Q: What does HSEsol give for a nitrogen substitutional on oxygen (N(O)) (site 10 of 10) in TaNbV2O10 [Pm] (10% N doping) (remark: doubtful)?
A: The total spin magnetic moment of the cell is 1 μB and the maximum site-projected spin moment is 0.779 μB.

Q: What does PBEsol give for the neutral oxygen vacancy (V(O)) (next to 4 Cu) in Ag3Cu5O4 [Cm] (24-site supercell)?
A: The mean radial shift ⟨Δr⟩ of the defect's first neighbours (negative if inward) is -0.304 Å and the largest host-atom relaxation distance is 0.364 Å.

Task: estimate the LDA result for a two-dimensional (2D) nanosheet of SbBr3 [R-3] (4 ML).
Answer: EA 4.38 eV

Q: What does PBEsol give for A15 Nb3Sn [Pm-3n]?
A: The density of states N(E) averaged over approximately EF ± 0.4 eV is 1.181 states/eV per atom.

Task: estimate the HSE06 result for Bi8Te5Se [P2/m] (remark: doubtful: it includes the strain energy of another functional's geometry).
Answer: excess enthalpy over a mechanical mixture of R-3m Bi4Te3 and R-3m Bi4Se3 -3.883 meV/atom

Q: What does WC give for a copper substitutional on zinc (Cu(Zn)) in CdZnSSe [P3m1] (1-in-9 replacement)?
A: The calculated largest Eg near the Fermi energy is 0.658 eV and the calculated E_LUMO − E_HOMO is 0.000 eV.
When Cd0.5Zn0.5S0.5Se0.5 (wurtzite, P63mc) is measured, the band gap is 2.45 eV (film, 300 K, optical transmission).

Task: estimate the PET-MAD-S 1.6 (machine-learned potential) result for Cd4SeS3 [P-43m].
Answer: polycrystalline shear modulus in the Voigt-Reuss-Hill approximation 14.60 GPa, modulus of elasticity (Hill average) 40.38 GPa, excess enthalpy over a mechanical mixture of F-43m CdSe and F-43m CdS 3.357 meV/atom, polycrystalline Poisson's ratio ν (Hill average) 0.383, longitudinal acoustic velocity (polycrystalline average) 3.944 km s⁻¹ and speed of sound (shear waves, polycrystal) 1.717 km s⁻¹

Task: estimate the PBEsol result for the TiO2(001) surface [Pnma] (4.5 Å thick film).
Answer: surface energy 0.79 J/m^2
When TiO2 (rutile, P42/mnm) is measured, the mean surface energy is 2.2 J/m² (anhydrous surface).

Task: estimate the PBE result for N substituting for C (site 3 of 5) in SnSi4C5 [R3m] (20% N).
Answer: lattice constant a 3.212 Å, lattice parameter c 38.79 Å, average bond length at the dopant site (4 nearest neighbors) 1.917 Å and change in average atomic volume -0.485 %

Q: What does HSE06@PBE give for the tetragonal ZrO2(100) surface (7.2 Å thick film)?
A: The calculated band gap is 5.36 eV.
Experiment gives bulk ZrO2 (tetragonal, P42/nmc) a band gap of 5.8 eV.

Q: What does PBEsol give for the bcc Mo(110) surface (17.9 Å thick film)?
A: The vacuum work function is 4.66 eV.
Experiment gives it a work function of 4.95 eV ((110) face).

Task: estimate the SevenNet-l3i5 (machine-learned potential) result for a two-dimensional (2D) nanosheet of VS2 [P-3m1] (layer count 1) (remark: doubtful: it includes the strain energy of another functional's geometry).
Answer: enthalpy of formation -0.85 eV/atom

Task: estimate the PBEsol result for the neutral magnesium vacancy (V(Mg)) in MgCdZn2O4 [P3m1] (relative to the pure elements, supercell of 32 atoms).
Answer: ΔEf 8.22 eV

Q: What does PBEsol give for a neutral Hf-on-Zr antisite in HfZrN2 [P-6m2] (36-atom cell, from the pure elements)?
A: The ΔEf is 0.01 eV.

Q: What does PBEsol give for the (001) surface of Pt3Ag2 [C2/m] (4.5 Å film)?
A: The surface energy is 1.54 J/m^2.

Task: estimate the vdW-DF-C09 result for the TlYS2(11-20) surface [R-3m] (5.9 Å thick film).
Answer: ionization potential 4.00 eV

Q: What does revPBE+D3 give for a sheet of In2S3 [R-3m] (1 layer)?
A: The EA is 5.54 eV.

Q: What does PBE give for a (10-11) film of Sb (about 11 Å thick, with As for the outermost Sb) (remark: doubtful: a label or description may not fit the structure that was computed)?
A: The vacuum work function is 5.03 eV.

Task: estimate the revTPSS result for the neutral carbon vacancy (V(C)) (next to 4 Hf and 2 Zr) in Hf3ZrC3N [Pmmm] (relative to the pure elements, supercell of 32 atoms) (remark: doubtful: it includes the strain energy of another functional's geometry).
Answer: ΔEf 1.59 eV

Q: What does r2SCAN give for NaBi3 [Pm-3m]?
A: The density of states N(E) averaged over approximately EF ± 0.4 eV is 0.522 states/eV per atom.

Task: estimate the r2SCAN+SOC result for a (001) film of Au2Al (about 9 Å thick).
Answer: vacuum work function 4.78 eV

Task: estimate the rev-vdW-DF2 result for a two-dimensional (2D) nanosheet of Pb2SnO3 [P21/m] (layer count 1).
Answer: EA 2.44 eV

Q: What does r2SCAN give for Suzuki-type Na6MnCl8?
A: The maximum site-projected spin moment is 4.545 μB.

Task: estimate the PBEsol+D3(BJ) result for the AgTlSe2(11-20) surface [R3m] (6.5 Å thick film).
Answer: EA 5.06 eV